DFT results

Compound; Space group; Theory; Remark; Formation energy from the elements [eV/atom]; experiment
PdFe3; P-3m1; PET-OMat-S (machine-learned potential); -; 0.08; -
ordered Ta0.5Nb0.5N; P3m1; PBE; -; -0.78; -
CdSc2O4; Fd-3m; PBE; -; -2.85; -
ordered Ir2Si0.5Ge0.5; P-6m2; PBE; doubtful: it includes the strain energy of another functional's geometry; -0.08; -
SnAuIn3; Cm; PBE; -; -0.06; -
Al2Ga3InSb6; Cm; PBEsol; -; -0.10; -
Ti2PbSrO6; Pmm2; WC; doubtful: it includes the strain energy of another functional's geometry; -2.80; -
ordered YSc0.5In0.5N2; R-3m; PBEsol; -; -1.44; -
PtTaTe4; P2/m; PET-MAD-S 1.6 (machine-learned potential); doubtful: it includes the strain energy of another functional's geometry; -0.31; -
Ag2MgSiS4; I-4; BLYP; -; -0.79; -
TaZnScSrO6; F-43m; PBE; -; -2.37; -
TaYO4; P-4m2; PBE; doubtful: it includes the strain energy of another functional's geometry; -3.11; TaYO4 (M' monoclinic, P2/c): formation enthalpy -2067 kJ/mol (powder, 298 K, oxide melt solution calorimetry with literature oxide enthalpies)
Fe2Co3Cu3; P4mm; r2SCAN; doubtful: it includes the strain energy of another functional's geometry; 0.07; -
Si6C5Ge; P3m1; LDA; -; -0.05; -
ordered MnSe0.5Te0.5; P-6m2; PBE; doubtful; -0.24; -
SnZnCs6Se6; Cm; PET-OMat-S+D3(BJ) (machine-learned potential); -; -1.04; -